D022 VAl₃ (space group I4/mmm), gold on the aluminum site (site 2 of 2), 1 out of 27 | PBEsol | density of states within about 0.4 eV of the Fermi level: 0.379 states/eV per atom
Y₃ScIn₄ intermetallic (space group P4/mmm), (110) face, 5.1 Å slab | HSE06 | density of states within about 0.2 eV of the Fermi level: 0.903 states/eV per atom
Ti₂MnTe₆ (titanium manganese telluride), arsenic on the tellurium site (next to 2 Mn and 1 Ti) in a sheet, 1 out of 18 | r²SCAN | work function: 5.00 eV
OsCl₄ (osmium chloride) (space group Cmmm), antimony on the osmium site, 1 out of 6 | r²SCAN+rVV10 | substitution energy: -1.03 eV
Ti₇PtAg₄ intermetallic (space group C2/m) | LDA (remark: doubtful: it includes the strain energy of another functional's geometry) | energy of mixing from Pt2Ag and Ti2Ag in the Cmmm structure: -156.5 meV/atom
MgCd6SeTe6 (space group R3m), Cl substituting for Se, 1 in 4 | HSE06 | calculated widest gap near the Fermi level: 1.313 eV | calculated gap between filled and empty levels: 0.000 eV
Mg₂Ir₂Li₃Zn intermetallic (space group C222) | TM | density of states within about 0.4 eV of the Fermi level: 0.344 states/eV per atom
rhombohedral double perovskite Ba₂BiTaO₆ | B3LYP | calculated widest gap near the Fermi level: 3.996 eV | calculated gap between filled and empty levels: 3.996 eV [measured: Ba2BiTaO6 (R-3): band gap 3.2 eV (film, 40 nm, optical absorption)]